Experimentally, AlP (F-43m) has an electronic permittivity of 7.6 (zincblende, 300 K) and a refractive index of 3 (zincblende, 298 K). According to DFT (PBEsol), B3 aluminium phosphide has a mean electronic relative permittivity of 8.334, a long-wavelength refractive index (mean over directions) of 2.887 and a birefringence (extraordinary less ordinary index) of 0.000.
According to r2SCAN meta-GGA, monoclinic AlB5GaInN8 (Pm, monoclinic) has a mean electronic relative permittivity of 5.254 and a long-wavelength refractive index (mean over directions) of 2.292.
According to DFT (PBEsol), tetragonal Ba2HfO6Zr (P4/mmm, tetragonal) has a mean electronic relative permittivity of 4.837.
According to DFT (PBEsol), cubic B3Ca4LiN6 (Im-3m, cubic) has a mean electronic relative permittivity of 4.532, a long-wavelength refractive index (mean over directions) of 2.129 and a birefringence (extraordinary less ordinary index) of 0.000.
At the DFT-LDA level, orthorhombic LiNaO6Ta2 (Cmmm, orthorhombic) shows a mean electronic relative permittivity of 5.438.
At the DFT (PBE) level, orthorhombic B2CsNa4O6Rb (Pmm2, orthorhombic) shows a mean electronic relative permittivity of 2.725 and a long-wavelength refractive index (mean over directions) of 1.651.
At the DFT (PBE) level, cubic Ba4S3Se (Pm-3m, cubic) shows a mean electronic relative permittivity of 4.874, a long-wavelength refractive index (mean over directions) of 2.208 and a birefringence (extraordinary less ordinary index) of 0.000.
In experiments on SrTiO3 (Pm-3m), the electronic permittivity is 5.8 (powder, infrared reflectivity fit) and the refractive index is 2.409 (cubic, at 589 nm, synthetic). In experiments on SrTiO3 (phase not stated), the size of the birefringence is 0.0024 (single crystal, fully 18O-substituted, approximate low-temperature maximum, under 1.40 kV/cm along [110], rotating analyzer). At the DFT (PBE) level, cubic strontium titanium oxide shows a mean electronic relative permittivity of 6.333, a long-wavelength refractive index (mean over directions) of 2.517 and a birefringence (extraordinary less ordinary index) of 0.000.
At the DFT (PBEsol) level, tetragonal BaF4Sr (P4/mmm, tetragonal) shows a mean electronic relative permittivity of 2.357, a long-wavelength refractive index (mean over directions) of 1.535 and a birefringence (extraordinary less ordinary index) of 0.002.
At the DFT (PBE) level, hexagonal Ba2H3NO6 (P-62m, hexagonal) shows a mean electronic relative permittivity of 2.835.
According to DFT (PBEsol), trigonal Al6As3PSb2 (P31m, trigonal) (remark: doubtful) has a mean electronic relative permittivity of 10.38 and a long-wavelength refractive index (mean over directions) of 3.222.
At the DFT (PBEsol) level, cubic B3LiMg4N6 (Im-3m, cubic) (remark: doubtful) shows a mean electronic relative permittivity of 4.732 and a long-wavelength refractive index (mean over directions) of 2.175.
According to DFT (PBE), monoclinic Ga2InN4Sc (Pm, monoclinic) has a mean electronic relative permittivity of 6.720.
At the DFT (PBEsol) level, SnGe2O6 (C2) shows a mean electronic relative permittivity of 3.380 and a long-wavelength refractive index (mean over directions) of 1.838.
At the DFT (PBE) level, ZrSi2N4 (Pm) shows a mean electronic relative permittivity of 5.762 and a long-wavelength refractive index (mean over directions) of 2.400.
According to DFT (PBEsol), Ga3Al3As3Sb2P (P31m) (remark: doubtful) has a mean electronic relative permittivity of 12.07 and a long-wavelength refractive index (mean over directions) of 3.475.